formula	symmetry	theory	remark	result	lab value
monoclinic Zn₂WO₄	C2/c, No. 15	r2SCAN+U	-	r2SCAN+U phonon thermal conductivity in the a direction at 300 K from Boltzmann transport theory 1.73 W m-1 K-1; b-axis κ_L at 300 K from the phonon BTE with r2SCAN+U 0.93 W m-1 K-1; κ_L along c at 300 K (r2SCAN+U, phonon BTE) 2.25 W m-1 K-1; maximum directional κ_L at 300 K from the r2SCAN+U phonon Boltzmann transport equation 2.32 W m-1 K-1; phonon mean free path at 50% cumulative lattice thermal conductivity at 300 K (BTE, r2SCAN+U) 13.1 nm; r2SCAN+U BTE mean phonon thermal conductivity at 300 K neglecting phonon-isotope scattering 1.67 W m-1 K-1	-
monoclinic zinc tungstate	P2/c, No. 13	r2SCAN+U	-	r2SCAN+U phonon thermal conductivity in the a direction at 300 K from Boltzmann transport theory 4.34 W m-1 K-1; b-axis κ_L at 300 K from the phonon BTE with r2SCAN+U 2.72 W m-1 K-1; κ_L along c at 300 K (r2SCAN+U, phonon BTE) 6.55 W m-1 K-1; maximum directional κ_L at 300 K from the r2SCAN+U phonon Boltzmann transport equation 6.62 W m-1 K-1; phonon mean free path at 50% cumulative lattice thermal conductivity at 300 K (BTE, r2SCAN+U) 13.1 nm; r2SCAN+U BTE mean phonon thermal conductivity at 300 K neglecting phonon-isotope scattering 4.57 W m-1 K-1	thermal conductivity = 4.76 W/(m K) (along a, 300 K, steady-state longitudinal heat flow), thermal conductivity = 4.54 W/(m K) (along c, 300 K, steady-state longitudinal heat flow)
tetragonal BaCu₂O₂	I4₁/amd, No. 141	r2SCAN+U	-	r2SCAN+U phonon thermal conductivity in the a direction at 300 K from Boltzmann transport theory 2.90 W m-1 K-1; b-axis κ_L at 300 K from the phonon BTE with r2SCAN+U 2.90 W m-1 K-1; κ_L along c at 300 K (r2SCAN+U, phonon BTE) 2.23 W m-1 K-1; maximum directional κ_L at 300 K from the r2SCAN+U phonon Boltzmann transport equation 2.90 W m-1 K-1; phonon mean free path at 50% cumulative lattice thermal conductivity at 300 K (BTE, r2SCAN+U) 11.3 nm; r2SCAN+U BTE mean phonon thermal conductivity at 300 K neglecting phonon-isotope scattering 2.69 W m-1 K-1	-
orthorhombic barium monoferrite	Cmc2₁, No. 36	r2SCAN+U	without scattering by spins	r2SCAN+U phonon thermal conductivity in the a direction at 300 K from Boltzmann transport theory 2.24 W m-1 K-1; b-axis κ_L at 300 K from the phonon BTE with r2SCAN+U 2.08 W m-1 K-1; κ_L along c at 300 K (r2SCAN+U, phonon BTE) 2.49 W m-1 K-1; maximum directional κ_L at 300 K from the r2SCAN+U phonon Boltzmann transport equation 2.49 W m-1 K-1; r2SCAN+U BTE mean phonon thermal conductivity at 300 K neglecting phonon-isotope scattering 2.27 W m-1 K-1	-